{"compound": "rhombohedral PbSnSSe", "space_group": "R3m, No. 160", "method": "r²SCAN", "calculated VBM–CBM gap [eV]": 0.30}
{"compound": "tetragonal Ag₅Cu", "space_group": "P4/mmm, No. 123", "method": "GGA-PBEsol", "remark": "without LO-TO splitting", "highest optical phonon frequency at Γ [cm^-1]": 200}
{"compound": "trigonal MgScSe₂", "space_group": "P-3m1, No. 164", "method": "HSE06", "electronic density of states near the Fermi level (within about 0.4 eV) [states/eV per atom]": 0.285}
{"compound": "trigonal Au₆GeBi₂", "space_group": "P-3m1, No. 164", "system": "(0001) face, film 17.4 angstroms in thickness", "method": "SCAN+rVV10", "electronic density of states near the Fermi level (within about 0.2 eV) [states/eV per atom]": 0.355}
{"compound": "orthorhombic Rh₂Ir₃Pt₃", "space_group": "C222, No. 21", "method": "MACE-MPA-0 (machine-learned potential)", "GH [GPa]": 140.4, "Hill-averaged Young's modulus [GPa]": 366.8, "maximum zone-centre phonon frequency ω_max of the modelled cell [cm^-1]": 214.9, "mixing energy relative to RhPt₃ and RhIr₃ in the I4/mmm structure [meV per atom]": 33.25, "isotropic Poisson ratio (VRH)": 0.306, "longitudinal sound velocity vl (polycrystalline) [km s⁻¹]": 5.097}
{"compound": "InGa3N3As", "space_group": "Cm", "system": "(010) surface, 8.7 Å film", "method": "MACE-MPA-0 (machine-learned potential)", "surface energy per unit area [J m-2]": 0.40}
{"compound": "rhombohedral PdGaO₂", "space_group": "R-3m, No. 166", "method": "GGA-PBEsol", "electronic density of states near the Fermi level (within about 0.2 eV) [states/eV per atom]": 0.121, "GH [GPa]": 76.67, "Hill-averaged Young's modulus [GPa]": 202.4, "second-order elastic constant C11 [GPa]": 275.9, "second-order elastic constant C12 [GPa]": 110.7, "second-order elastic constant C13 [GPa]": 103.2}
{"compound": "tetragonal Rb₂VF₄", "space_group": "I4/mmm, No. 139", "system": "Ba-for-Rb substitution (Ba_Rb), 1/8 substitution", "method": "r²SCAN+rVV10", "ΔE_sub [eV]": 0.93}
{"compound": "cubic MgAuSb", "space_group": "F-43m, No. 216", "system": "(110) face, film 11.4 angstroms in thickness", "method": "HSE06", "remark": "doubtful: it includes the strain energy of another functional's geometry", "surface energy per unit area [J m-2]": 0.67}
{"compound": "EuPt2", "space_group": "Fd-3m", "method": "GGA-PBEsol", "mean atomic volume [Å³/atom]": 18.7, "measured": "volume = 19.25 Å³/atom (diffraction)"}
{"compound": "rhombohedral Sb₄SSeTe₄", "space_group": "R3m, No. 160", "system": "neutral Se self-interstitial (Seᵢ), relative to the pure elements, supercell of 40 atoms", "method": "HSE06+D3(BJ)", "remark": "doubtful: it includes the strain energy of another functional's geometry", "formation enthalpy [eV]": 1.80}
{"compound": "hexagonal CeCo₃B₂", "space_group": "P6/mmm, No. 191", "system": "neutral missing Co atom (VCo), relative to the pure elements, supercell of 36 atoms", "method": "MACE-MPA-0 (machine-learned potential)", "formation enthalpy [eV]": 2.35}
{"compound": "cubic Cr₄NiGaS₈", "space_group": "F-43m, No. 216", "system": "neutral S-on-Cr antisite defect (SCr), 28-atom simulation cell", "method": "GGA-PBEsol", "electronic density of states near the Fermi level (within about 0.4 eV) [states/eV per atom]": 0.371, "near-EF spin polarization [%]": 41.43, "M_tot per cell [Bohr magnetons]": 19.42, "largest on-site spin moment [Bohr magnetons]": 2.628}
{"compound": "monoclinic Al₂Te₂ClBr", "space_group": "Cm, No. 8", "system": "neutral missing Al atom (VAl) (next to 1 Br), relative to the pure elements, supercell of 36 atoms", "method": "HSE06+D3(BJ)", "remark": "doubtful: it includes the strain energy of another functional's geometry", "formation enthalpy [eV]": 3.70}
{"compound": "tetragonal Ta₂MoSi₂", "space_group": "P4/mbm, No. 127", "method": "HSE06", "electronic density of states near the Fermi level (within about 0.4 eV) [states/eV per atom]": 0.442}
{"compound": "perovskite CuSeO₃", "system": "Te-for-Se substitution (TeSe), doped with 12.5% tellurium", "method": "r²SCAN", "unit cell dimension a [angstrom]": 6.052, "b lattice parameter [angstrom]": 7.256, "cell length c [angstrom]": 5.392, "average of the 3 shortest interatomic distances from the doping site [angstrom]": 1.898, "ΔV_atom/V_atom [%]": 1.043}
{"compound": "monoclinic TaNbAsP", "space_group": "Cm, No. 8", "system": "(010) face, film 8.4 angstroms in thickness", "method": "HSE06", "calculated VBM–CBM gap [eV]": 0.00}
{"compound": "tetragonal V₅Cr₄Ni", "space_group": "P4/mmm, No. 123", "system": "(110) face, film 8.2 angstroms in thickness", "method": "r²SCAN", "average nearest-neighbour interatomic distance [angstrom]": 2.412, "slab thickness between the outermost nuclei [angstrom]": 6.081, "shortest interatomic contact [angstrom]": 2.372}
{"compound": "Hf3Zr3MnSn2", "space_group": "P-62m", "system": "As substituting for Sn, 25% As", "method": "r²SCAN", "unit cell dimension a [angstrom]": 7.756, "cell length c [angstrom]": 3.571, "average of the 9 shortest interatomic distances from the doping site [angstrom]": 2.921, "ΔV_atom/V_atom [%]": -2.303}
{"compound": "Mg6Ir2Ag", "space_group": "P-3m1", "system": "(11-20) surface, 6.8 Å film", "method": "MACE-MPA-0 (machine-learned potential)", "surface energy per unit area [J m-2]": 1.00}
{"compound": "Mg3Cd2HgTe6", "space_group": "Cm", "system": "neutral Mg-on-Cd antisite (site 2 of 2), 36-atom cell, from the pure elements", "method": "LAK", "remark": "doubtful: it includes the strain energy of another functional's geometry", "formation enthalpy [eV]": -0.76}
{"compound": "Ba4AsP", "space_group": "P4/mmm", "system": "(101) surface, 4.4 Å film", "method": "r²SCAN+D3(BJ)", "electronic density of states near the Fermi level (within about 0.2 eV) [states/eV per atom]": 1.857}
{"compound": "Sc3Zn7Ga2", "space_group": "C2/m", "system": "Cd substituting for Ga, 1 in 6", "method": "HSE06", "electronic density of states near the Fermi level (within about 0.4 eV) [states/eV per atom]": 0.484}
{"compound": "orthorhombic Co₃Si", "space_group": "Cmcm, No. 63", "system": "(010) face, film 11.0 angstroms in thickness", "method": "HSE06", "remark": "doubtful: the cells may be in different spin or electronic states, so their differences needn't come from the stated change", "electronic density of states near the Fermi level (within about 0.2 eV) [states/eV per atom]": 0.154, "near-EF spin polarization [%]": 43.37, "largest on-site spin moment [Bohr magnetons]": 1.883}
{"compound": "LaIrIn2", "space_group": "Cmcm", "method": "r²SCAN+SOC", "mean atomic volume [Å³/atom]": 23.4}
{"compound": "HfTiNi2Cu2Ga2", "space_group": "P-4m2", "method": "r²SCAN", "unit cell dimension a [angstrom]": 4.219, "cell length c [angstrom]": 6.029}
{"compound": "TaNi2P2", "system": "(11-20) film, about 15 Å thick (on the ordered crystal's own axes), with Pt for the outermost Ni", "method": "SCAN+rVV10", "workfunction [eV]": 5.08}
{"compound": "LaRhGe", "space_group": "C2/m", "system": "(001) surface, 5.2 Å film", "method": "r²SCAN+SOC", "calculated VBM–CBM gap [eV]": 0.00}
{"compound": "orthorhombic InTaO₄", "space_group": "Cmmm, No. 65", "system": "neutral missing Ta atom (VTa), 24-atom simulation cell", "method": "GGA-PBEsol", "mean outward displacement of first-shell atoms from the defect site [angstrom]": 0.199, "maximum host-atom displacement [angstrom]": 0.450}
{"compound": "FeGe2", "system": "(100) film, about 9 Å thick, with Pb for the outermost Ge", "method": "HISS", "remark": "doubtful", "workfunction [eV]": 4.03}
{"compound": "tetragonal LaIrPdGa₂", "space_group": "P4/nmm, No. 129", "system": "neutral missing Ga atom (VGa) (5-fold site), relative to the pure elements, supercell of 30 atoms", "method": "HSE06", "remark": "doubtful: it includes the strain energy of another functional's geometry", "formation enthalpy [eV]": 1.94}
{"compound": "monoclinic Y₃Pd₂Si₃", "space_group": "P2₁/m, No. 11", "method": "SOGGA11", "electronic density of states near the Fermi level (within about 0.4 eV) [states/eV per atom]": 0.405}